Re2WO9 [P-3m1]
functional: MACE-MPA-0 (machine-learned potential)
transverse sound velocity vt of the polycrystalline aggregate: 4.046 km/s
ΘD (elastic): 558.3 K

InGaAl₂Se₆ [R3, No. 146], neutral In_Al (site 2 of 2), 40-atom cell
functional: DFT-PBEsol
remark: doubtful
average DOS within approximately ±0.4 eV of the Fermi level: 0.026 states/eV per atom

fluorite-type AuGa₂
functional: DFT-PBE
length of lattice vector a: 6.209 Å
calculated density: 9.336 g/cm³
mean distance to the closest neighbouring atom: 2.688 Å
average bond length from Ga to its 4 closest atoms: 2.688 Å
experiment: a = 6.08 Å (fluorite, 298 K)

beta-SiC
functional: MACE-MPA-0 (machine-learned potential)
Hill-averaged shear modulus GH: 159.0 GPa
Young's modulus (Voigt–Reuss–Hill average): 383.5 GPa
mixing energy relative to C and Si in the Fd3̄m structure: -277.9 meV atom⁻¹
ν (Hill average): 0.206
vL (polycrystal): 11.66 km/s
transverse sound velocity vt of the polycrystalline aggregate: 7.099 km/s
experiment: shear modulus = 186 GPa (β), Young's modulus = 450 GPa (polycrystal, CVD, average of commercial grades), Poisson's ratio = 0.19 (β), longitudinal speed of sound = 11.2 km/s (cubic); SiC (phase not stated): transverse speed of sound = 7.5 km/s (ceramic, 298 K, hot-pressed)

NaPb [P4/mmm, No. 123]
functional: DFT-r2SCAN
average DOS within approximately ±0.2 eV of the Fermi level: 0.427 states/eV per atom
⟨vF⟩: 11.14 10⁵ m/s

ZrNiSi2 [Pmn21]
functional: DFT-PBE
remark: doubtful: it includes the strain energy of another functional's geometry
ΔHf: -0.64 eV atom⁻¹

CdMnCl4 [C2/m], sheet, 1 layer
functional: DFT (LDA)
computed Eg: 1.86 eV

(112̄0) Y₂ScInN₄ surface [R3̄m, No. 166], 8.5 Å film
functional: DFT-PBE
computed lowest direct band-gap energy E_dir: 0.539 eV

CuIn₂S₄ [Fd3̄m, No. 227]
functional: DFT-PBEsol
average volume per atom: 20.4 Å³/atom

Ga₄AlAs₅ [Cm, No. 8]
functional: DFT-PBE
average volume per atom: 23.9 Å³/atom

MnFeGaAs [P2₁, No. 4]
functional: DFT-PBEsol
average volume per atom: 12.6 Å³/atom

BiTiO₃ [P4mm, No. 99]
functional: DFT-PBEsol
length of lattice vector a: 3.949 Å
lattice constant c: 4.016 Å
calculated density: 8.083 g/cm³
mean distance to the closest neighbouring atom: 2.011 Å
average bond length from Ti to its 5 closest atoms: 1.967 Å

Co [Fm-3m], (001) surface, 10.4 Å film
functional: MACE-MPA-0 (machine-learned potential)
E_surf: 2.61 J/m^2
experiment: Co (Fm-3m): mean surface energy = 2.282 J/m² (high temperature, near melting point)

Cu2O [Pn-3m]
functional: DFT-PBE
length of lattice vector a: 4.299 Å
experiment: a = 4.27 Å (cubic, 300 K)

FeCoB [Ima2, No. 46]
functional: MACE-MPA-0 (machine-learned potential)
ΔHf: -0.30 eV atom⁻¹

bixbyite In₂O₃, Ce_In (site 2 of 2), 1 in 16
functional: DFT-PBEsol
length of lattice vector a: 10.23 Å
average nearest-neighbor distance at the 6-coordinate dopant site: 2.264 Å
per-atom volume change ΔV/V0: 2.156 %

LiCuO [I4/mmm], Na substituting for Li, 1 in 12
functional: DFT-PBEsol
remark: doubtful: it includes the strain energy of another functional's geometry
ΔE_sub: 1.00 eV

Pb₃Bi₅SbTe₁₂, nanosheet
functional: DFT-r2SCAN
remark: doubtful: the cell and its end members may not have kept one structure
mixing energy relative to isostructural PbBi₂Te₄ and PbSb₂Te₄ sheets: -0.480 meV atom⁻¹

(101̄0) CdS surface [P6₃/mmc, No. 194], 9.9 Å film
functional: DFT-PBEsol
E_surf: 0.55 J/m^2

(101̄0) hexagonal close-packed Ni surface, 6.4 Å film
functional: DFT-PBEsol
workfunction: 5.12 eV
experiment: Ni (Fm-3m): work function = 5.15 eV (clean metal electrode)

NbSn3S8 [P-3m1]
functional: vdW-DF-C09
Hill-averaged shear modulus GH: 23.51 GPa
Young's modulus (Voigt–Reuss–Hill average): 59.60 GPa
c11: 120.7 GPa
c12: 40.95 GPa
c13: 22.12 GPa
c33: 39.36 GPa

BaAlBO3F2 [P-62c], neutral Al vacancy, 48-atom cell, from the pure elements
functional: PET-OMat-S (machine-learned potential)
E_f: 11.76 eV

GaAlO₃ [R32, No. 155], Zr_Al, 1 in 8
functional: DFT-PBE
computed max. energy gap near EF: 3.797 eV
computed HOMO-LUMO gap: 0.000 eV
experiment: GaAlO3 (alloy, R-3c): band gap = 6.45 eV (film, XPS energy-loss onset)

Sr2N [R-3m], (11-20) surface, 7.6 Å film
functional: DFT-PBEsol
ionisation energy: 2.19 eV